Computed values

At the HISS level, trigonal Al2 Pd9 Sn1 in P-3m1, trigonal shows a volume of 15.0 Å3/atom. According to DFT (PBEsol), trigonal Ca3 Se2 Te1 in P-3m1, trigonal (remark: without LO-TO splitting) has a highest optical phonon frequency at Γ of 245 cm-1. According to DD-RSH-CAM, orthorhombic F3 P1 in Ama2, orthorhombic has a calculated band gap Eg of 10.92 eV. At the PET-MAD-S 1.6+D3(BJ) (machine-learned potential) level, rhombohedral Al1 As7 Ga7 Sb1 in R3m, rhombohedral shows a Hill-averaged shear modulus GH of 39.33 GPa, an isotropic Young's modulus in the Voigt–Reuss–Hill (VRH) scheme of 97.96 GPa, a C11 of 122.6 GPa, a C12 of 38.21 GPa, a C13 of 30.42 GPa and a C33 of 134.1 GPa. According to r2SCAN meta-GGA, rhombohedral As1 Ga4 In1 P4 in R3m, rhombohedral has a ΔEf of -0.46 eV/atom. According to r2SCAN meta-GGA, BaSr2Cu6Ga3 in C2/m has a ρ of 5.861 g/cc, a mean nearest-neighbor separation of 2.614 Å, a unit-cell edge length a of 7.404 Å, a b of 12.82 Å, a lattice parameter c of 5.924 Å and a conventional unit-cell parameter β of 114.5 degrees. According to r2SCAN meta-GGA, tetragonal La2 Mn2 O3 Te2 in I4/mmm, tetragonal (-0.8% biaxial strain parallel to (100)) has a strain energy Es of 1.048 meV per atom and an avg. in-plane stress (+ = tension) of -1.049 GPa. At the DFT (PBEsol) level, trigonal Al2 C2 Hf1 V3 in P3m1, trigonal shows an intrinsic resistivity at 300 K of 28.1 μΩ·cm. According to HSE06 hybrid DFT, CuAl2-type AgIn2 has a volume of 22.7 Å3/atom. Experiment gives it a volume of 22.17 Å³/atom (diffraction). According to r2SCAN+D3(BJ)-ATM, HgRh2O4 in Fd-3m (remark: doubtful) has an average electron effective mass of 0.55 m₀. According to r2SCAN+D3(BJ), monoclinic Bi1 C2 O3 in C2/m, monoclinic (remark: doubtful: two programs disagree under rVV10) has a lowest Γ-point phonon frequency excluding acoustic modes (imaginary reported as negative) of 55.96 cm-1. According to r2SCAN-L, MnP-type WP in Pnma, orthorhombic (-2% biaxial strain parallel to (010)) has a DOS within ~0.2 eV of EF of 0.406 states/eV per atom, a strain energy Es of 17.42 meV per atom and an avg. in-plane stress (+ = tension) of -9.200 GPa.